First-principles data

According to PBEsol, cubic BaSrMn₂O₆ (space group Fm3̄m, cubic) (remark: not the ground state) has a net magnetic moment μ of 0.60 μB per atom.

According to r2SCAN+rVV10, rhombohedral CuZnO₂ (space group R3̄m, rhombohedral) (under an applied pressure of 12 GPa) has a net magnetic moment μ of 0.25 μB per atom.

At the PBEsol level, FeCoPdMn (space group Pmmm) shows a net magnetic moment μ of 1.34 μB per atom.

At the LDA level, B20 MnSi ([111] axis strained uniaxially by -0.8%) shows a net magnetic moment μ of 0.47 μB per atom. As measured, unstrained MnSi (cubic B20, P213) has a saturation moment per atom of 0.2 μB (single crystal, SQUID magnetometry).

At the PBE level, rhombohedral LaFeAl₂O₆ (space group R32, rhombohedral) (remark: not the ground state) shows a net magnetic moment μ of 0.50 μB per atom.

According to PBE+U, cubic CaV₂O₆ (space group Fm3̄m, cubic) (in the CaTa₂O₆ lattice) has a net magnetic moment μ of 0.00 μB per atom.

At the r2SCAN level, Cu3Au-type Pt₃Mn (ferromagnetic) shows a net magnetic moment μ of 1.16 μB per atom. When Pt3Mn (Cu3Au type, Pm-3m) is measured, the saturation moment per atom is 1.01 μB (0 K, ordered state).

According to PBE+U, monoclinic Li₂CuF₄ (space group P2₁/c, monoclinic) has a net magnetic moment μ of 0.14 μB per atom.

According to RPBE, tetragonal Fe₂IrPd (space group P4/mmm, tetragonal) (ε_biax = -1.6% in the (001) plane) has a net magnetic moment μ of 0.00 μB per atom.

At the PBEsol level, tetragonal GeNi₂O₄ (space group I4̄2m, tetragonal) (in the GeCu₂O₄ lattice) shows a net magnetic moment μ of 0.05 μB per atom.

At the LDA level, Ru3Co (space group Imm2) (+1.5% uniaxial strain along [010]) shows a net magnetic moment μ of 0.00 μB per atom.

At the LDA level, trigonal TiCl₃ (space group P3̄1m, trigonal) shows a net magnetic moment μ of 0.25 μB per atom.

At the PBE+U level, tetragonal HgFeF₄ (space group I4/mcm, tetragonal) shows a net magnetic moment μ of 0.00 μB per atom.

At the PBE level, Pb2FeNbO6 (space group P4/mmm) (+1% biaxial strain in the (100) plane) shows a net magnetic moment μ of 0.42 μB per atom.

At the PBE+U level, CuHgMnF6 (space group P-31c) shows a net magnetic moment μ of 0.44 μB per atom.

According to SCAN, rhodochrosite (MnCO₃) (space group R3̄c, rhombohedral) (ε_biax = -1% in the (101̄0) plane) has a net magnetic moment μ of 0.00 μB per atom.